Simulation summary

## ordered Cd0.5Zn0.5S (space group P-4m2, tetragonal), at the lattice parameters of CdZnSe2
MS2 results
orientationally averaged effective hole mass (harmonic average): 0.351 m_e

## ordered Cs0.5Rb0.5H (space group P4/mmm, tetragonal)
PBEsol results
electron band mass: 0.47 m_e

## wurtzite CdS (space group P63mc)
HSE06 results
theoretical energy band gap: 2.0 eV
measured: band gap 2.4 eV (greenockite)

## AuAg2Sb (space group P3m1)
PBEsol results
cell volume per atom: 19 Å³/atom

## CaCAs2 (space group R-3m)
r²SCAN results
cell volume per atom: 30 Å³/atom

## rutile SnO2 (space group P4_2/mnm, tetragonal), -3% (001) biaxial strain
rigid-ion Morse (force field) results
strain energy per atom: 28.93 meV/atom
⟨σ∥⟩ (tension positive): -13.43 GPa

## AlBP2 (space group P-4m2, tetragonal), uniaxial strain ∥ [100]: +1%
PBEsol results
longitudinal acoustic velocity (polycrystalline average): 8.994 km/s
polycrystalline shear wave velocity: 5.330 km/s
elastic Debye temperature θD: 700.7 K

## NaLi2Rh3O6 (space group C2/m, monoclinic)
HSE06@PBE results
theoretical energy band gap: 3.1 eV

## rock salt RbCl, pressure: 1 GPa
PET-OMAD-S (machine-learned potential) results
longitudinal acoustic velocity (polycrystalline average): 3.326 km/s
polycrystalline shear wave velocity: 1.725 km/s
elastic Debye temperature θD: 178.9 K
measured: RbCl (Fm-3m) at ambient pressure: Debye temperature 162 K (from elastic constants); RbCl (rock salt, Fm-3m) at ambient pressure: longitudinal speed of sound 3.068 km/s (300 K, Hill average of single-crystal elastic constants, resonance), transverse speed of sound 1.643 km/s (295 K, Hill average from single-crystal stiffnesses, ultrasonic pulse)

## rock-salt RbBr (space group Fm-3m)
PBE+SOC results
electron band mass: 0.37 m_e

## Al3PN2 (space group Cmc2_1, orthorhombic)
optB88-vdW results
remark: doubtful
orientationally averaged effective hole mass (harmonic average): 1.701 m_e

## Be (space group P6_3/mmc, hexagonal)
PBEsol results
cell volume per atom: 8 Å³/atom
measured: volume 8.11 Å³/atom (diffraction)